Simulation summary

According to PET-OMat-S (machine-learned potential), Al4Co2Mn (P4/mmm, tetragonal) (remark: not the ground state) has a VRH shear modulus G of 79.52 GPa, a modulus of elasticity (Hill average) of 200.6 GPa, an elastic constant C11 of 275.1 GPa, an elastic constant C12 of 44.87 GPa, an elastic constant C13 of 100.6 GPa and an elastic constant C33 of 219.0 GPa.

According to r2SCAN+rVV10, E-phase NiTiSi has a volume of 13 Å^3/atom. Measurements on it find a volume of 13.19 Å³/atom (diffraction).

At the DFT (r2SCAN) level, GaAlAg2O4 (P-6m2, hexagonal) (superlattice with 2/2 periodicity) shows an electron effective mass of 0.47 mₑ.

At the PET-OMat-S (machine-learned potential) level, AgKRbP (Ama2, orthorhombic) shows a compression modulus of 20 GPa.

According to mBJ, K6OSe2 (P-3m1, trigonal) (remark: doubtful) has a harmonic average of the effective mass of holes over crystal directions of 4.610 mₑ.

According to DFT (r2SCAN), rock salt indium arsenide has a volume of 23 Å^3/atom. In the lab, InAs (F-43m) shows a volume of 27.79 Å³/atom (diffraction).

At the DFT (r2SCAN) level, AuAgTa6 (P4/mmm, tetragonal) (superlattice with 1/1 periodicity) shows a calculated energy band gap of 0.0 eV.

At the DFT (r2SCAN) level, RuTa5 (Cmmm, orthorhombic) shows a near-Fermi-level density of states (DOS, window half-width ≈ 0.4 eV) of 0.760 states/eV per atom.

According to DFT (r2SCAN), PdCuTe2Se2 (P2/m) (1 + 1 superlattice) has a volume of 22 Å^3/atom.

According to DFT (LDA), GaAuHf (F-43m, cubic) has an E_form of -0.5 eV/atom.

According to DFT (r2SCAN), AuSn (P6/mmm, hexagonal) (superlattice with 3/3 periodicity) has a volume of 23 Å^3/atom. Experimentally, AuSn (P63/mmc) has a volume of 22.35 Å³/atom (diffraction).

At the HISS level, AgAl (P-6m2, hexagonal) (superlattice with 1/1 periodicity) shows a Debye temperature (elastic) of 328.1 K.